First-principles data

formula, space group, system, method, V/N [Å3/atom], expt.
Ti8Ru3Pd, P4/mmm, -, HSE03, 15.3, -
Cs2TlCl5, I4mm, -1.5% uniaxial strain along [110], DFT-HSE06, 38.6, unstrained Cs2TlCl5 (Pnma): volume 32.49 Å³/atom (diffraction)
Sr3CoVO6, R-3c, -, PBE+U, 13.8, -
C4H9PO4S, Pc, -, HSE06+D3, 10.9, -
Cr6FeCoB4, Amm2, -, DFT-r2SCAN, 9.0, -
3R-CuAlO2, -, +2% uniaxial strain along [1-100], PET-OMAD-S+D3(BJ) (machine-learned potential), 9.8, unstrained CuAlO2 (R-3m): volume 10.04 Å³/atom (diffraction)
Na2LiCa6N3Te3, C2/m, -, DFT-PBEsol, 21.0, -
rock-salt CdO, -, -2% biaxial strain in the (001) plane, DFT (LDA), 12.5, unstrained CdO (Fm-3m): volume 12.94 Å³/atom (diffraction)
TiSe2, P63mc, -1% biaxial strain in the (0001) plane, rev-vdW-DF2, 21.6, unstrained TiSe2 (P-3m1): volume 21.80 Å³/atom (diffraction)
Sc2OsNi, P4/mmm, -, DFT-PBEsol, 15.7, -
V3Mo4, I4/mmm, -1.5% biaxial strain in the (110) plane, DFT-r2SCAN, 14.4, -
TaB12, Fm-3m, -, DFT-r2SCAN, 7.6, -